{"compound": "BAlNSb", "space_group": "Pmm2", "system": "at 6 GPa", "method": "GGA-PBEsol", "electronic density of states near the Fermi level (within about 0.2 eV) [states/eV per atom]": 0.224, "average Fermi velocity [10⁵ m/s]": 7.603}
{"compound": "ZrO2", "space_group": "Pca21, No. 29", "method": "GGA-PBE", "E_f [eV atom⁻¹]": -3.44, "observed": "ZrO2 (P21/c): formation enthalpy -1101 kJ/mol (at 298.15 K)"}
{"compound": "Li2BC2", "space_group": "I4/mmm", "method": "GGA-PBEsol", "E_f [eV atom⁻¹]": 0.78}
{"compound": "Bi2SeTe2", "system": "sheet", "method": "HSE", "remark": "doubtful", "EA [eV]": 4.69}
{"compound": "AlGa5P6", "space_group": "Cm, No. 8", "method": "r²SCAN", "volume [Å^3/atom]": 20.3}
{"compound": "RhFe", "space_group": "Cmmm, No. 65", "method": "PET-OMat-S (machine-learned potential)", "E_f [eV atom⁻¹]": 0.09}
{"compound": "tetragonal Ruddlesden-Popper Sr3Hf2O7", "method": "GGA-PBEsol", "me* [m₀]": 0.49}
{"compound": "LiYTe2", "space_group": "R3m", "method": "r²SCAN", "harmonic average of the effective mass of holes over crystal directions [m₀]": 1.061}
{"compound": "GaAl2BN4", "space_group": "Pm", "method": "HSE06@PBE", "calculated band gap [eV]": 4.50}
{"compound": "Sr3Hf2PbO9", "space_group": "P-3m1", "method": "GGA-PBEsol", "E_f [eV atom⁻¹]": -2.89}
{"compound": "LaGe2TaO6", "space_group": "C2/m, No. 12", "method": "GGA-PBEsol", "remark": "doubtful", "harmonic average of the effective mass of holes over crystal directions [m₀]": 1.196}
{"compound": "ZrTi3O8", "space_group": "C222, No. 21", "system": "+2.4% shear strain between [100] and [010]", "method": "r²SCAN", "remark": "doubtful: the cells may differ in a second way, such as a distortion that only some of them made, so their differences needn't come from the stated change", "me* [m₀]": 0.75}
{"compound": "TiO2-II", "space_group": "Pbcn", "system": "-3% uniaxial strain along [010]", "method": "Buckingham (force field)", "volume [Å^3/atom]": 9.9, "observed": "unstrained TiO2 (P42/mnm): volume 10.41 Å³/atom (diffraction)"}
{"compound": "Li2TaNbO6", "space_group": "R3, No. 146", "method": "HSE06@PBE", "calculated band gap [eV]": 5.46}
{"compound": "CdZnHf4O10", "space_group": "Amm2, No. 38", "method": "LAK", "remark": "doubtful", "harmonic average of the effective mass of holes over crystal directions [m₀]": 2.525}
{"compound": "InGaP2", "space_group": "P3m1, No. 156", "method": "CHGNet 0.3.0+D3(BJ) (machine-learned potential)", "remark": "without LO-TO splitting", "highest optical phonon frequency at Γ [cm^-1]": 308, "observed": "InGaP2 (alloy, F-43m): highest zone-centre phonon 372 cm⁻¹ (infrared transmission)"}
{"compound": "Sc2RuFeO6", "space_group": "R3, No. 146", "method": "GGA-PBE", "remark": "doubtful: the cells may be in different spin or electronic states, so their differences needn't come from the stated change", "electronic density of states near the Fermi level (within about 0.2 eV) [states/eV per atom]": 0.533, "spin polarization near the Fermi level [%]": 60.38}
{"compound": "wurtzite CuI", "space_group": "P63mc, No. 186", "method": "GGA-PBE", "unit cell dimension a [Å]": 4.289, "c-axis lattice parameter [Å]": 7.060, "volumetric mass density [g cm⁻³]": 5.623, "average distance from each atom to its closest neighbor [Å]": 2.632, "observed": "a = 4.31 Å (hP4); CuI (F-43m): density 5.63 g/cm³ (298 K)"}
{"compound": "Hf3ZrO8", "space_group": "P-42m", "method": "GGA-PBEsol", "unit cell dimension a [Å]": 5.052, "c-axis lattice parameter [Å]": 5.146, "volumetric mass density [g cm⁻³]": 9.543, "average distance from each atom to its closest neighbor [Å]": 2.070}
{"compound": "CdO", "space_group": "P42/mnm, No. 136", "method": "PET-OMat-S (machine-learned potential)", "C11 [GPa]": 76.14, "C12 [GPa]": 80.04, "C13 [GPa]": 82.45, "C33 [GPa]": 132.8, "C44 [GPa]": 14.48}
{"compound": "VS2", "space_group": "P42/mnm", "method": "LDA", "electronic density of states near the Fermi level (within about 0.2 eV) [states/eV per atom]": 0.785}
{"compound": "fluorite-type CoSi2", "space_group": "Fm-3m, No. 225", "system": "-0.8% biaxial strain in the (001) plane", "method": "GFN1-xTB (tight binding)", "lowest zone-centre optic mode frequency (negative when imaginary) [cm^-1]": 296.1}
{"compound": "ScPb2NbO6", "space_group": "Amm2", "system": "-1% biaxial strain in the (001) plane", "method": "WC", "calculated lowest direct bandgap [eV]": 2.636, "observed": "unstrained ScPb2NbO6 (alloy, Pm-3m): band gap 3.2 eV (optical absorption edge)"}
{"compound": "rhombohedral BaTiO3", "system": "-2% biaxial strain in the (0001) plane", "method": "GGA-PBE", "E(ε) − E(0) [meV/atom]": 10.55, "average in-plane stress (σxx + σyy)/2 (tensile > 0) [GPa]": -6.249}